Calculated properties

TiVH4 in #166
functional: r2SCAN
calculated band gap: 0.00 eV

Ba2ReTcO6 in #225
functional: r2SCAN
average volume per atom: 13.2 Å^3/atom

Pd2Au7P in P-6m2
functional: r2SCAN
magnetization M: 0.00 μB per atom

KAg3HfSe4 in #215
functional: HSE06
calculated minimum direct band gap: 2.84 eV
density ρ: 5.13 g/cm3
formation energy ΔEcp relative to the most competing phases: -25 meV atom⁻¹

ordered Hf0.5Ti0.5Se2 in #10
functional: HSE06+D3
calculated minimum direct band gap: 0.42 eV
density ρ: 6.81 g/cm3
formation energy ΔEcp relative to the most competing phases: 19 meV atom⁻¹

CuBe2AlSe4 in #82
functional: HSE06
magnetization M: 0.00 μB per atom

LiGd2MgAl2 in #12
functional: r2SCAN
average volume per atom: 22.3 Å^3/atom

Ta3SI7 in #156
functional: r²SCAN+rVV10
heat of formation: -0.66 eV/atom

Ba2TbSbO6 in #225
functional: r2SCAN
average volume per atom: 15.1 Å^3/atom
experiment: volume 15.09 Å³/atom (diffraction)

SmOCl in #129
functional: r²SCAN+rVV10
G: 44 GPa
tensile modulus: 114 GPa

LaScO3 in #63
functional: the learned potential PET-MAD, at its own relaxed structure and not DFT's
volume after relaxation with a machine-learning potential only: 13.24 Å^3/atom
energy of formation from structural optimisation using only a machine-learning force field: -3.821 eV/atom
ML-predicted energy above hull at the ML-relaxed geometry: 31 meV atom⁻¹

alpha-Fe2O3 in R-3c
functional: r2SCAN
density ρ: 5.32 g/cm3
formation energy ΔEcp relative to the most competing phases: -80 meV atom⁻¹
cohesive energy: 5.26 eV/atom
experiment: density 5.3 g/cm³ (native mineral), cohesive energy 2404.3 kJ/mol (standard enthalpy of atomisation at 298 K)